Computed values

[PBEsol] SZO (SrZrO₃) (space group Pnma), uniaxial strain ∥ [010]: -0.75%: lattice constant a = 5.824 Å, lattice parameter b = 8.101 Å, lattice constant c = 5.771 Å, ρ = 5.533 g/cm^3, mean nearest-neighbour (NN) spacing = 2.168 Å, shortest Zr–neighbor distance in the first coordination shell = 2.081 Å; vs measured: SrZrO3 (Pnma): a = 5.817, b = 8.205, c = 5.796 Å (quoted experiment, on the paper's own axes); unstrained SrZrO3 (Pnma): density = 5.45 g/cm³
[LDA] Ag2In2SbF (space group P4mm), at 10 GPa: mean atomic volume = 18 Å³ per atom
[rVV10] wurtzite Si₀.₅Ge₀.₅ (space group P6₃mc), B4-type starting model (remark: doubtful: it includes the strain energy of another functional's geometry): energy relative to the P63mc phase = 2.55 meV per atom
[r2SCAN] ordered AlAs₀.₅Sb₀.₅ (space group R3m), under biaxial strain of +1.5% in the (0001) plane, other dimensions fixed: strain energy per atom = 5.480 meV per atom, mean in-plane normal stress in the tension-positive convention = 2.199 GPa
[PBE] Ta₃Al₅ (space group Pmmm): maximum first-shell bond length around aluminum = 3.015 Å
[PBEsol] Zn₄ZrP₂Sb₂ (space group P4/mmm): formation energy = -0.2 eV per atom
[r2SCAN] Hf₂ZrNbO₈ (space group P-4m2) (remark: doubtful): average DOS within approximately ±0.4 eV of the Fermi level = 0.257 states/eV per atom
[PBE] AlCu (space group Pm-3m): formation energy = -0.2 eV per atom; vs measured: AlCu (C2/m): formation enthalpy = -9.8 kcal/mol (298 K)
[PET-OMat-S (machine-learned potential)] cubic CsSnBr3 (space group Pm-3m): B0 = 19 GPa
[r2SCAN] corundum-type rhodium sesquioxide, +0.8% biaxial strain parallel to (0001): mh* (harmonic average over directions) = 2.301 mₑ, strain energy per atom = 1.444 meV per atom, mean in-plane normal stress in the tension-positive convention = 2.725 GPa
[PBE0] Cu2ZnSnSe4 (space group I-42m), at 6 GPa: computed energy band gap = 1.5 eV; vs measured: Cu2ZnSnSe4 (I-4) at ambient pressure: band gap = 1.05 eV (single crystal, electrolyte electroreflectance)
[r2SCAN] Cs₂PbSnBr₆ (space group P4/mmm), P4/mmm ordering, 33% unlike pairs: mean atomic volume = 41 Å³ per atom